[PBEsol+U] BaLaPd2Sb2 in P-3m1, #164: mean atomic volume = 26.9 Å³ per atom
[WC] CuPt-ordered GaAlAs2 in R3m, #160, pressure: 1 GPa: mean atomic volume = 22.8 Å³ per atom
[PET-OMat-S (machine-learned potential)] Ti5Cr in P4/mmm, #123: mean atomic volume = 16.3 Å³ per atom
[OFR2] TaPt2 in Cmcm, +1.5% uniaxial strain along [100]: mean atomic volume = 16.0 Å³ per atom [experiment: unstrained TaPt2 (Cmcm): volume 15.90 Å³/atom (diffraction)]
[GFN1-xTB (tight binding)] wurtzite SiGe in P63mc, +1.2% biaxial strain in the (0001) plane: mean atomic volume = 23.6 Å³ per atom
[r²SCAN-L] BaPdAgZn in R3m, #160: mean atomic volume = 25.1 Å³ per atom
[HISS] Ga2Al4N3As3 in Cm, #8, +1.6% [100] uniaxial strain (remark: doubtful: this method may have relaxed the cell to another structure than the given one): mean atomic volume = 16.2 Å³ per atom
[r²SCAN+rVV10] Nb6InSn in Pm-3, #200, -2% [001] uniaxial strain: mean atomic volume = 18.4 Å³ per atom